Simulation summary

Within GFN1-xTB (tight binding), SbB$_{5}$N$_{6}$ [No. 155] (lattice fixed to that of AlB$_{5}$N$_{6}$) is found to have a density of states within about 0.4 eV of the Fermi level of 0.426 states/eV per atom.
InGaCuO$_{4}$ [No. 160] (+1% uniaxial deformation along [0001]) was studied in SevenNet-l3i5 (machine-learned potential), where its volume equals 12.0 Å³ per atom.
PtGe [No. 198] was studied in PBEsol (remark: without LO-TO splitting), where its highest zone-center phonon frequency equals 197 cm⁻¹.
BAlP$_{2}$ [No. 115] (+1.5% shear, axes [110] and [001]) was studied in PBE+rVV10L, where its calculated smallest direct gap equals 0.662 eV.
Within LDA, KNa5S6 [Amm2] is found to have a lattice constant a of 5.214 Å, a lattice constant b of 13.17 Å, a lattice constant c of 7.690 Å, a density of 2.178 g/cm³ and a mean distance to the nearest neighbour of 2.484 Å.
Within PBE, WRuIr$_{2}$O$_{8}$ [No. 65] (-3% (100) biaxial strain) is found to have a lattice constant a of 6.614 Å, a lattice constant b of 6.442 Å, a lattice constant c of 6.004 Å, a density of 10.35 g/cm³, a mean distance to the nearest neighbour of 1.942 Å and a shortest distance from Ir to its first shell of neighbours of 1.943 Å.
Within HSE06@PBE, a 2D slab of Mo$_{2}$SeS$_{3}$ (-2.4% uniaxial strain along the shortest lattice vector) (remark: doubtful) is found to have an ionization potential of 5.62 eV.
Se [C2/m] was studied in WC, where its volume equals 22.5 Å³ per atom. Measurements on Se (P21/c) find a volume of 30.13 Å³/atom (diffraction).
Ga4PAs3 [Amm2] (on the lattice of In4PAs3) was studied in GFN1-xTB (tight binding), where its shear modulus (Hill average) equals 23.51 GPa, its Young's modulus (Hill average) equals 54.41 GPa, its Poisson's ratio (Hill average) equals 0.157, its longitudinal speed of sound in a polycrystal equals 3.796 km/s, its transverse speed of sound in a polycrystal equals 2.421 km/s and its elastic Debye temperature equals 261.9 K.
Y$_{2}$RhZn [No. 123] (+3% (001) biaxial strain) was studied in WC (remark: doubtful), where its density of states within about 0.2 eV of the Fermi level equals 0.703 states/eV per atom, its mean Fermi velocity equals 4.630 10⁵ m/s and its energy relative to the unstrained cell equals 14.44 meV/atom.
Within r2SCAN+rVV10, Sn$_{2}$PtS$_{2}$Se$_{4}$ [No. 156] (remark: doubtful: the gap is so narrow that the bands may be crossed or inverted) is found to have a calculated smallest direct gap of 1.087 eV.
Within PBE+D3, InBAsSb [No. 156] is found to have a formation energy of 0.21 eV per atom.